Calculated properties

rubidium chromium fluoride (Rb2CrF4) (I4/mmm, #139) by PBEsol+DMFT -> calculated electronic band gap 3.15 eV
Co-Pt-Ni compound Co2PtNi (I4/mmm, #139), -3% biaxial strain in the (100) plane by HISS (remark: doubtful: the run may have ended in a false, metastable or unconverged electronic or spin state) -> D(E) averaged from about 0.2 eV below to about 0.2 eV above EF 0.301 states/eV per atom, electron spin polarization in an energy window around EF -37.95 %, maximum site-projected spin moment 2.191 Bohr magnetons, strain-induced change in total energy 41.16 meV atom⁻¹, average of the two in-plane principal stresses (tension taken as positive) -1.836 GPa
Ba3SSe2 (Immm) by LDA -> calculated electronic band gap 1.75 eV
Sr-Cu-Sn compound SrCuSn (P4/nmm, #129) by r2SCAN -> V/N 25.9 A^3/atom
strontium gold fluoride (SrAuF5) (P-1, #2) by HSE06 -> calculated Eg (direct) 4.211 eV
Au4Cd2Sn3BiSb2 (I-42m, #121) by MACE-MPA-0 (machine-learned potential) -> enthalpy of formation -0.12 eV atom⁻¹
HP3-SiS2 by r2SCAN -> cell parameter a 5.554 angstrom, c lattice constant 8.696 angstrom, density 2.283 g/cm^3, mean NN distance 2.138 angstrom, mean bond length at the S site for 2-fold coordination 2.138 angstrom [expt.: a = 5.42, c = 8.718 Å (diffraction); SiS2 (Ibam): density = 2020 kg/m³ (298 K)]
ScAgSeTe (R-3m, #166), at 1 GPa by r2SCAN -> ΔV/V0 -1.558 %
Rb2MgGeO4 (I-4, #82) by r2SCAN -> mh* (harmonic average over directions) 2.493 m_0, ω_max(Γ) of the simulation cell 809.3 1/cm
calcium sulfide (CaS2) (I4/mcm, #140) by PET-OMAD-S (machine-learned potential) -> V/N 20.1 A^3/atom
Sc-Au-Ag compound ScAuAg (I4mm, #107), +2% uniaxial strain along [110], other dimensions held by PBEsol -> D(E) averaged from about 0.2 eV below to about 0.2 eV above EF 0.377 states/eV per atom, average vF 5.395 10⁵ m/s, strain-induced change in total energy 4.785 meV atom⁻¹, tension-positive uniaxial stress 4.207 GPa
BaSrZrNbO6 (F-43m, #216) by SCAN -> D(E) averaged from about 0.2 eV below to about 0.2 eV above EF 0.225 states/eV per atom
barium silver phosphide (Ba2AgP) (R-3m, #166) by PBEsol (remark: doubtful) -> direction-averaged optical dielectric constant 11.17, static refractive index n(0) averaged over directions 3.342
Cs2PbS2O8 (R-3m, #166) by RS-DDH -> calculated Eg (direct) 7.524 eV
alpha-AgGaO2 (R-3m) by r2SCAN+D3(BJ) -> calculated electronic band gap 1.13 eV [expt.: band gap = 2.4 eV (α)]
ordered Ga0.5Al0.5BN2 (Pm, #6), +1.5% biaxial strain in the (010) plane by LAK -> V/N 8.6 A^3/atom